DFT (PBEsol) gives tetragonal HfPtCuSi2 (space group No. 119) a volume of 14.8 Å3/atom. DFT-LDA predicts that trigonal GaAl2Sb3 (space group No. 156) (pressurized to 8 GPa) has a volume of 25.2 Å3/atom. HSE03 predicts that trigonal Ti2WC2Si (space group No. 156) has a volume of 11.8 Å3/atom. DFT (PBEsol) gives tetragonal LaAgGa2Al (space group No. 119) a volume of 19.9 Å3/atom. MACE-MPA-0 (machine-learned potential) predicts that orthorhombic Ba2Au4ZnGaIn2 (space group No. 21) ((001) plane strained biaxially by +1%) has a volume of 25.7 Å3/atom. DFT (PBEsol) gives monoclinic CdHg2ZnS4 (space group No. 8) (-1% [100] uniaxial strain) a volume of 23.4 Å3/atom. SevenNet-0 (machine-learned potential) gives BaMgIn3 (space group I-4m2) (+1% biaxial strain in the (001) plane) a volume of 30.8 Å3/atom. PET-OMat-S (machine-learned potential) predicts that Cu2HgGeS2Te2 (space group C2) (-1% biaxial strain in the (010) plane) has a volume of 24.4 Å3/atom. HSE06 hybrid DFT gives orthorhombic La3AsS2 (space group No. 71) a volume of 26.6 Å3/atom. BEEF-vdW gives tetragonal KAuSe2 (space group No. 127) ((100) plane strained biaxially by -2%) a volume of 29.0 Å3/atom. Experiment gives unstrained KAuSe2 (P4/mbm) a volume of 27.16 Å³/atom (diffraction). optB86b-vdW predicts that RbAgC2 (space group P4/mmm) has a volume of 26.1 Å3/atom. HSE06 hybrid DFT predicts that rhombohedral InGa5B2Sb8 (space group No. 160) (-3% [11-20] uniaxial strain) has a volume of 26.4 Å3/atom. DFT (PBEsol) predicts that Ag2CaPbCl6 (space group R3) has a volume of 25.8 Å3/atom. r2SCAN meta-GGA predicts that Fr2CuAgS3O (space group Cm) has a volume of 34.4 Å3/atom. vdW-DF3-opt1 predicts that tetragonal Cu3SbTe4 (space group No. 121) has a volume of 27.7 Å3/atom. PET-MAD-S 1.6 (machine-learned potential) gives TiS2 (space group P42/mnm) (at 6 GPa) a volume of 18.3 Å3/atom. As measured, TiS2 (C2/m) at ambient pressure has a volume of 39.12 Å³/atom (diffraction).